Computed values

1. orthorhombic Re₃B (space group Cmcm): r²SCAN a-axis length 2.900 angstrom, b lattice parameter 9.352 angstrom, c-axis length 7.282 angstrom, mass density 19.15 g/cm³, average nearest-neighbour interatomic distance 2.230 angstrom [experimental value: a = 2.89, b = 9.313, c = 7.258 Å (diffraction, on the paper's own axes), density = 19.66 g/cm³ (X-ray density)]
2. CuF2 (space group P42/mnm), +1.2% biaxial strain in the (001) plane: GGA-PBEsol a-axis length 4.716 angstrom, c-axis length 3.052 angstrom, mass density 4.967 g/cm³, average nearest-neighbour interatomic distance 1.999 angstrom, shortest F–neighbor distance in the first coordination shell 1.999 angstrom, longest center-to-vertex distance in the F coordination polyhedron 2.044 angstrom [experimental value: unstrained CuF2 (P21/c): density = 4.85 g/cm³]
3. orthorhombic SiCO₄ (space group C222₁), at 5 GPa: GGA-PBE a-axis length 6.193 angstrom, b lattice parameter 6.195 angstrom, c-axis length 6.115 angstrom, mass density 2.947 g/cm³, average nearest-neighbour interatomic distance 1.430 angstrom, shortest C–neighbor distance in the first coordination shell 1.387 angstrom
4. orthorhombic HfTaSi₂ (space group Cmmm): GGA-PBE a-axis length 3.715 angstrom, b lattice parameter 4.730 angstrom, c-axis length 7.601 angstrom, mass density 10.33 g/cm³, average nearest-neighbour interatomic distance 2.639 angstrom
5. rhombohedral Pb₃Ge₂Se₅ (space group R-3m), at 0.5 GPa: GGA-PBEsol a-axis length 4.131 angstrom, c-axis length 51.24 angstrom, mass density 7.644 g/cm³, average nearest-neighbour interatomic distance 2.894 angstrom, shortest Se–neighbor distance in the first coordination shell 2.814 angstrom, longest center-to-vertex distance in the Se coordination polyhedron 3.022 angstrom
6. hexagonal ordered Hf₀.₅Zr₀.₅ (space group P-6m2), at 4.5 GPa: GGA-PBEsol a-axis length 3.126 angstrom, c-axis length 5.014 angstrom, mass density 10.56 g/cm³, average nearest-neighbour interatomic distance 3.089 angstrom, shortest Hf–neighbor distance in the first coordination shell 3.089 angstrom, longest center-to-vertex distance in the Hf coordination polyhedron 3.126 angstrom
7. orthorhombic Ca₂YMn₃O₇ (space group Pmmm): PBE+U a-axis length 3.703 angstrom, b lattice parameter 4.016 angstrom, c-axis length 11.70 angstrom
8. rocksalt tantalum carbide, -3% uniaxial strain along [111]: GGA-PBEsol a-axis length 4.425 angstrom, mass density 14.81 g/cm³, average nearest-neighbour interatomic distance 2.212 angstrom, shortest Ta–neighbor distance in the first coordination shell 2.212 angstrom, longest center-to-vertex distance in the Ta coordination polyhedron 2.212 angstrom, mean strain normal to the load axis 0.894 % [experimental value: unstrained TaC (Fm-3m): a = 4.45 Å, density = 14.48 g/cm³ (theoretical density)]
9. monoclinic Cu₂BiS₃ (space group P2₁/c), -0.75% uniaxial strain along [100]: GGA-PBEsol a-axis length 6.762 angstrom, b lattice parameter 6.601 angstrom, c-axis length 12.84 angstrom, mass density 5.721 g/cm³, average nearest-neighbour interatomic distance 2.263 angstrom, shortest S–neighbor distance in the first coordination shell 2.124 angstrom
10. Sn3GeTe4 (space group R3m), -1.2% uniaxial strain along [11-20]: GGA-PBEsol a-axis length 8.773 angstrom, c-axis length 10.95 angstrom, mass density 6.457 g/cm³, average nearest-neighbour interatomic distance 2.953 angstrom, shortest Ge–neighbor distance in the first coordination shell 2.854 angstrom, longest center-to-vertex distance in the Ge coordination polyhedron 2.863 angstrom
11. tungsten (W): GGA-PBEsol a-axis length 3.156 angstrom, mass density 19.42 g/cm³, average nearest-neighbour interatomic distance 2.733 angstrom [experimental value: a = 3.15 Å (bcc, 298 K), density = 19 g/cm³ (fibre or wire)]
12. trigonal VSiC₂ (space group P3m1), spins ferromagnetic: GGA-PBE a-axis length 3.122 angstrom, c-axis length 5.276 angstrom, mass density 3.842 g/cm³, average nearest-neighbour interatomic distance 1.915 angstrom
13. orthorhombic MgZnGeO₄ (space group Imma), +2% uniaxial strain along [100]: GGA-PBEsol a-axis length 5.991 angstrom, b lattice parameter 5.901 angstrom, c-axis length 8.456 angstrom, mass density 5.028 g/cm³, average nearest-neighbour interatomic distance 1.942 angstrom, shortest O–neighbor distance in the first coordination shell 1.865 angstrom
14. trigonal BeZn₃S₄ (space group P3m1): r²SCAN a-axis length 3.714 angstrom, c-axis length 12.26 angstrom, mass density 3.781 g/cm³, average nearest-neighbour interatomic distance 2.247 angstrom, shortest Be–neighbor distance in the first coordination shell 2.102 angstrom, longest center-to-vertex distance in the Be coordination polyhedron 2.236 angstrom
15. tetragonal Hf₂Rh₃Pt₃B₂ (space group P4mm): GGA-PBE a-axis length 4.001 angstrom, c-axis length 9.262 angstrom, mass density 14.25 g/cm³, average nearest-neighbour interatomic distance 2.219 angstrom
16. monoclinic ordered Sn₀.₅Si₀.₅O₂ (space group P2), at 1.5 GPa: GGA-PBEsol a-axis length 5.722 angstrom, b lattice parameter 5.116 angstrom, c-axis length 8.298 angstrom, mass density 4.363 g/cm³, average nearest-neighbour interatomic distance 1.719 angstrom, shortest Sn–neighbor distance in the first coordination shell 1.929 angstrom
17. orthorhombic PrMnCo (space group Ima2), -2.4% biaxial strain in the (001) plane: GGA-PBE a-axis length 5.211 angstrom, b lattice parameter 7.170 angstrom, c-axis length 5.007 angstrom, mass density 9.045 g/cm³, average nearest-neighbour interatomic distance 2.658 angstrom, shortest Mn–neighbor distance in the first coordination shell 2.503 angstrom
18. Er3MnC4 (space group Immm): GGA-PBE a-axis length 3.713 angstrom, b lattice parameter 4.510 angstrom, c-axis length 12.71 angstrom
19. monoclinic BiSb₃Se₂Te₄ (space group Cm), -0.8% biaxial strain in the (001) plane: GGA-PBEsol a-axis length 19.92 angstrom, b lattice parameter 4.173 angstrom, c-axis length 7.319 angstrom, mass density 6.820 g/cm³, average nearest-neighbour interatomic distance 2.951 angstrom, shortest Se–neighbor distance in the first coordination shell 2.812 angstrom
20. TaWMo2P4 (space group Pmm2): r²SCAN a-axis length 3.211 angstrom, b lattice parameter 3.253 angstrom, c-axis length 11.32 angstrom, mass density 9.555 g/cm³, average nearest-neighbour interatomic distance 2.467 angstrom, shortest Mo–neighbor distance in the first coordination shell 2.454 angstrom
21. monoclinic TiCrN₂ (space group P2/m): GGA-PBEsol a-axis length 4.978 angstrom, b lattice parameter 2.963 angstrom, c-axis length 7.232 angstrom, mass density 5.973 g/cm³, average nearest-neighbour interatomic distance 2.033 angstrom, ∠(a, c) of the conventional cell 91.30 deg
22. monoclinic TiSn₃Se₈ (space group C2/m), +2% biaxial strain in the (100) plane: r²SCAN+D3(BJ) a-axis length 24.78 angstrom, b lattice parameter 3.838 angstrom, c-axis length 6.719 angstrom, mass density 5.581 g/cm³, average nearest-neighbour interatomic distance 2.672 angstrom, shortest Sn–neighbor distance in the first coordination shell 2.716 angstrom
23. IrTe2 (space group P-3m1), +0.75% biaxial strain in the (11-20) plane: r²SCAN+D3(BJ) a-axis length 3.955 angstrom, c-axis length 5.449 angstrom, mass density 10.13 g/cm³, average nearest-neighbour interatomic distance 2.656 angstrom, shortest Te–neighbor distance in the first coordination shell 2.656 angstrom, longest center-to-vertex distance in the Te coordination polyhedron 2.656 angstrom [experimental value: unstrained IrTe2 (CdI2 type, P-3m1): a = 3.93 Å; unstrained IrTe2 (P-3m1): density = 10.3 g/cm³ (X-ray density)]
24. rhombohedral zinc silicon nitride (ZnSiN₂) (space group R3m), +2.4% biaxial strain in the (0001) plane: GGA-PBEsol a-axis length 3.132 angstrom, c-axis length 15.30 angstrom, mass density 4.655 g/cm³, average nearest-neighbour interatomic distance 1.795 angstrom, shortest Zn–neighbor distance in the first coordination shell 1.948 angstrom, longest center-to-vertex distance in the Zn coordination polyhedron 2.101 angstrom